Computed values

According to DFT (r2SCAN), monoclinic Bi3SbSeTe5 in Cm, #8 (ε_biax = +2% in the (100) plane) has a calculated band-gap energy of 0.24 eV.

At the PBE+D3(BJ) level, NbWS3Se in P3m1 (-1.2% biaxial strain in the (0001) plane) shows a lattice parameter a of 3.218 Å, a unit-cell edge length c of 12.15 Å, a theoretical density of 6.888 g/cc, an average nearest-neighbor distance of 2.448 Å, a min. Se–1NN distance of 2.532 Å and a maximum first-shell bond length around selenium of 2.532 Å.

According to DFT (PBE), monoclinic Au3RbS2 in C2/m, #12 ([010] axis strained uniaxially by -2.25%) has an average volume per atom of 29.3 Å³/atom.

According to HSE06@PBE, hexagonal gallium mononitride (ε_biax = +3.6% in the (0001) plane) has a calculated minimum direct band gap of 2.383 eV. In the lab, unstrained GaN (2H, P63mc) shows a band gap of 3.4 eV.

According to vdW-DF-cx, orthorhombic S5TaV in Amm2, #38 has a net spin moment of 0.08 μ_B/atom.

According to DFT (PBEsol), a two-dimensional crystal of GaInS2 has a lattice parameter a of 3.701 Å, an average nearest-neighbor distance of 2.433 Å and a distance between the outermost atomic planes of 4.925 Å.

According to DFT (PBE), rhombohedral Al2Cs2O3S in R-3m, #166 (ε_biax = +1.5% in the (0001) plane) has a lattice parameter a of 5.926 Å, a unit-cell edge length c of 16.89 Å, a theoretical density of 3.876 g/cc, an average nearest-neighbor distance of 2.277 Å, a min. S–1NN distance of 2.364 Å and a maximum first-shell bond length around sulfur of 2.364 Å.

At the PBEsol+D3(BJ) level, trigonal Mg6SSe3Te2 in P3m1, #156 (remark: doubtful: it includes the strain energy of another functional's geometry) shows a formation energy per atom of -1.06 eV atom⁻¹.

According to DFT (PBEsol), γ-trigermanium tetranitride (remark: doubtful: it includes the strain energy of another functional's geometry) has a relative total energy (P63/m phase taken as zero) of 54.59 meV per atom.

At the DFT (PBEsol) level, alpha-gallium(III) fluoride shows a static relative permittivity of 6.6.

According to MEAM (force field), orthorhombic Al2Ti in Cmmm, #65 has a lowest zone-center optical phonon frequency (negative if imaginary) of 180.9 cm⁻¹.

At the DFT (PBEsol) level, monoclinic IrNi3Si4 in Pm, #6 (biaxially strained by +1.5% in the (010) plane, cell otherwise fixed) shows an average DOS within approximately ±0.2 eV of the Fermi level of 0.275 states/eV per atom, an E_strained − E_unstrained of 6.844 meV per atom and a mean in-plane stress (negative in compression) of 5.738 GPa.

According to GFN1-xTB (tight binding), cubic Si7Sn in P-43m, #215 (ε_biax = -1% in the (001) plane) (remark: without LO-TO splitting) has a highest Γ-point phonon frequency of 452 cm⁻¹.

At the DFT (PBE) level, orthorhombic GeIrNb in Pnma, #62 (ε_biax = -0.75% in the (001) plane) shows an average DOS within approximately ±0.4 eV of the Fermi level of 0.481 states/eV per atom, an E_strained − E_unstrained of 2.160 meV per atom and a mean in-plane stress (negative in compression) of -2.753 GPa.

According to AM05, cubic digold sulfide (Au2S) in Pn-3m, #224 (P = 6 GPa) has an average volume per atom of 22.6 Å³/atom. As measured, Au2S (Pn-3m) at ambient pressure has a volume of 21.09 Å³/atom (diffraction).

According to DFT (PBEsol), monoclinic Cd2HgMgTe4 in Cm, #8 has a formation energy per atom of -0.42 eV atom⁻¹.